DFT-LDA predicts that orthorhombic Co-Fe-Pt-Ni compound CoFePt2Ni4 (space group Pmmm) (biaxial ε∥ = +0.8%, (001) plane) has a volume of 11.6 Å³ per atom.
PET-OMat-S (machine-learned potential) gives orthorhombic manganese iron nickel boride (MnFe2NiB2) (space group Fmm2) a volume of 9.1 Å³ per atom.
r²SCAN+D3(BJ) predicts that rhombohedral CdPSe3 (space group R-3) has a volume of 24.7 Å³ per atom.
When MnPt3 (Pm-3m) is measured, the volume is 14.80 Å³/atom (diffraction). DFT (PBEsol) predicts that L12 MnPt3 (space group Pm-3m) (magnetic ordering: ferromagnetic) has a volume of 14.6 Å³ per atom.